Lu4MnS7 (C2/m), (001) surface | RPBE | E_ads(C) from RPBE: 3.90 eV
Bi4CaTe7 (P-3m1) | optB86b-vdW | E_form: -0.46 eV/atom
MnFe5 (Amm2), interstitial C | DFT (r2SCAN) | interstitial carbon binding energy: -0.19 eV | ΔV on adding one C atom: 3.9 Å3 | change in total magnetization of the cell upon insertion of one C atom: -2 μ_B
α-strontium metasilicate (C2/c) | hybrid DFT (HSE06) | frequency of the most intense IR-active phonon with the HSE06 hybrid functional: 1053 1/cm | HSE06 integrated intensity of the strongest infrared band: 793 km/mol per formula unit | volume-normalised total infrared band strength at the HSE06 level: 39.91 km/mol per Å³ | strongest IR line intensity normalized to the sum of all IR intensities, calculated with HSE06: 27 % | ω_max(Γ) in HSE06 without LO-TO splitting: 1156 1/cm
wurtz-stannite CdAg2SiS4 | G0W0@r2SCAN | fast impact-ionisation onset E_onset (electrons, G0W0): 7.4 eV | G0W0 onset of fast hole-initiated impact ionisation: 7.4 eV | hot-electron lifetime 15 eV above the conduction band edge (G0W0): 0.68 fs | one-shot GW band gap adopted for the impact-ionization rate calculation: 2.40 eV [experiment: band gap = 2.56 eV (powder, diffuse reflectance)]
Hf2Si (dihafnium silicide) (I4/mcm), (211)-oriented surface | DFT (PBEsol) | E_surf: 2.33 J/m^2
β-calcium metal | r2SCAN+rVV10 | cell volume per atom: 42.9 Å3/atom [experiment: Ca (Fm-3m): volume = 43.63 Å³/atom (299 K, diffraction)]
Sn15IrTe16 (Im-3m) | r2SCAN+rVV10 | ρ_calc: 6.78 g/cm^3 | signed distance to the hull of all other phases (positive above): 78 meV/atom | atomization energy per atom: 3.33 eV/atom | DOS at the Fermi level: 0.17 per eV per atom
HgAg2SiSe2S2 (C2) | r2SCAN+rVV10 | cell volume per atom: 23.3 Å3/atom
CaNiVO9P2 (Pnma), Mg_i | r2SCAN+U | interstitial magnesium binding energy: 2.07 eV | insertion voltage for a single Mg atom: 1.04 V | ΔV on adding one Mg atom: 21.7 Å3 | change in total magnetization of the cell upon insertion of one Mg atom: 0.00 μ_B
rhodonite (Mn4CaSi5O15) | r2SCAN+U | maximum local magnetic moment: 4.25 μ_B | magnetisation μ_0M: 0.00 T | energy advantage of parallel spin alignment over the best alternative arrangement: -4 meV per magnetic atom
Ca2Na3SbS6 (C2/m) | hybrid DFT (HSE06) | calculated smallest direct gap: 1.93 eV | calculated E_g^SOC: 1.90 eV
MgS2O7 (P-1) | hybrid DFT (HSE06) | calculated E_g: 7.87 eV
(11-20)-oriented ordered Mg0.2Zn0.8Te surface (P3m1) | r2SCAN+rVV10 | E_surf: 0.39 J/m^2
(132)-oriented NbTi5C3 surface (C2/m) | DFT (r2SCAN) | work function Φ: 3.93 eV
Bi5O2S5 (C2/m) | DFT (r2SCAN) | bulk modulus: 45 GPa
Bi3InS6 (R3m) | rev-vdW-DF2 | net spin moment: 0.00 Bohr magnetons per atom
AlSc3O6 (Ia-3) | r2SCAN+rVV10 | bulk modulus: 193 GPa
Mo2MgO4 (Fd-3m) | harmonic phonons (r2SCAN+U, with PBEsol+U's Born charges) | minimum Γ-point optical phonon frequency using r2SCAN with a Hubbard U correction (imaginary modes negative): 128 1/cm | r2SCAN+U wavenumber of the highest optical mode at Γ excluding the non-analytical term: 617 1/cm | wavenumber of the softest cell-doubling mode from r²SCAN+U (negative when imaginary): 83 1/cm | wavenumber of the largest imaginary mode at the r²SCAN+U level (written as negative, 0 if absent): 0 1/cm | highest lattice vibrational frequency from r2SCAN with a Hubbard U correction: 657 1/cm | average phonon frequency (r2SCAN+U): 370 1/cm
CuNa4TeO6 (C2/c) | DFT (r2SCAN) | shear modulus G: 47 GPa | E-modulus: 114 GPa
ordered MgSe0.5S0.5 (R-3m) | HSEsol | E_form: -1.52 eV/atom
SnZn2SiP4 (I-4) | hybrid DFT (HSE06) | calculated smallest direct gap: 2.17 eV | calculated E_g^SOC: 1.92 eV
Bi5CdLi6 (P2/m) | r2SCAN+rVV10 | cell volume per atom: 22.7 Å3/atom
(001)-oriented ZnCu2Y2 surface (Immm) | DFT (PBEsol) | E_surf: 1.30 J/m^2